According to HSE06 hybrid DFT, a random alloy of La3Ir0.625Nb0.375O7 (Cmcm) has a calculated E_gap of 1.67 eV.
At the HSE06 hybrid DFT level, a random alloy of Cd0.125Zn0.875GeAs2 (I-42d) shows a calculated E_gap of 1.01 eV.
According to HSE06 hybrid DFT, a random alloy of Ca0.5Sr0.5V4O9 (P4/n) has a calculated E_gap of 3.98 eV.
According to HSE06 hybrid DFT, a random alloy of CdTe0.371Se0.629 (F-43m) has a calculated E_gap of 1.43 eV.
According to HSE06 hybrid DFT, a random alloy of YNb0.65Ta0.35O4 (C2/c) has a calculated E_gap of 5.28 eV.
At the r2SCAN meta-GGA level, U2SbN2 (I4/mmm) shows a calculated E_gap of 0.00 eV.
According to HSE06 hybrid DFT, a random alloy of Y0.1Sc0.9VO4 (I41/a) has a calculated E_gap of 3.99 eV.
At the HSE06 hybrid DFT level, a random alloy of Cu2Cd0.5Mn0.5SiS4 (Pmn2_1) shows a calculated E_gap of 2.62 eV.
At the HSE06 hybrid DFT level, a random alloy of Cd0.643Mg0.357SiAs2 (I-42d) shows a calculated E_gap of 1.77 eV.
According to r2SCAN meta-GGA, La2Ni2In (Pbam) has a calculated E_gap of 0.00 eV. Experimentally, La2Ni2In (tetragonal Mo2FeB2 type, P4/mbm) has a band gap of 0 eV (metallic, no gap).
At the r2SCAN+rVV10 level, BaSr3Ir (Pmn2_1) shows a calculated E_gap of 0.00 eV.
According to r2SCAN meta-GGA, Sr2Ta2O7 (Cmcm) has a calculated E_gap of 3.48 eV. When it is measured, the band gap is 4.6 eV.
At the HSE06 hybrid DFT level, a random alloy of In0.35Sc0.65TaO4 (P2/c) shows a calculated E_gap of 5.59 eV.
According to HSE06 hybrid DFT, a random alloy of GdGa0.875Sc0.125O3 (Pnma) has a calculated E_gap of 5.86 eV.
According to HSE06 hybrid DFT, a random alloy of Fe0.25In0.75PO4 (Cmcm) has a calculated E_gap of 3.36 eV.
At the r2SCAN+rVV10 level, NbIrSe4 (Pmn21) shows a calculated E_gap of 0.17 eV.
According to r2SCAN+rVV10, CoMnTe2 (P-4m2) has a calculated E_gap of 0.00 eV.
According to HSE06 hybrid DFT, a random alloy of MoSeTe (P6_3/mmc) has a calculated E_gap of 1.32 eV.
At the HSE06 hybrid DFT level, a random alloy of Zn2VPO7 (C2/m) shows a calculated E_gap of 3.99 eV.
At the HSE06 hybrid DFT level, a random alloy of Si0.933W0.067C (F-43m) shows a calculated E_gap of 0.79 eV.
At the HSE06 hybrid DFT level, a random alloy of Sr0.25Ba0.75Gd2O4 (Pnma) shows a calculated E_gap of 4.77 eV.
According to r2SCAN meta-GGA, Pb5Ti5O14 (P1) has a calculated E_gap of 0.70 eV.
According to r2SCAN+rVV10, tetradymite-type Bi2Te2Se has a calculated E_gap of 0.54 eV. In the lab, it shows a band gap of 0.29 eV (maximum of Bi2Te3-Bi2Se3 solid solutions, near this composition).
According to HSE06 hybrid DFT, a random alloy of In2Si0.5Ge1.5O7 (C2/m) has a calculated E_gap of 4.05 eV.
At the HSE06 hybrid DFT level, a random alloy of Mg0.867Pt0.133S (Fm-3m) shows a calculated E_gap of 1.77 eV.
According to r2SCAN+rVV10, MnS2 (R-3m) has a calculated E_gap of 0.57 eV. Experimentally, MnS2 (Pa-3) has a band gap of 2.0 eV (approximate value quoted from Zhou et al.).
At the HSE06 hybrid DFT level, a random alloy of Lu0.375Sc0.625VO4 (I4_1/amd) shows a calculated E_gap of 4.26 eV.
According to r2SCAN meta-GGA, Bi3SbO7 (P-1) has a calculated E_gap of 2.84 eV. Experiment gives it a band gap of 2.71 eV (powder, UV-vis diffuse reflectance).
According to r2SCAN meta-GGA, Zn2Si2AsP3 (C2) has a calculated E_gap of 1.49 eV.
At the HSE06 hybrid DFT level, a random alloy of Mg0.492Ca0.508S (Fm-3m) shows a calculated E_gap of 3.83 eV.
According to r2SCAN meta-GGA, Sr2Sb2O2Se3 (C2/m) has a calculated E_gap of 0.94 eV. Experiment gives Sr2Sb2O2Se3 (P21/c) a band gap of 1.72 eV (powder, diffuse reflectance).
According to r2SCAN meta-GGA, weberite-type Gd3NbO7 (C222_1) has a calculated E_gap of 3.24 eV.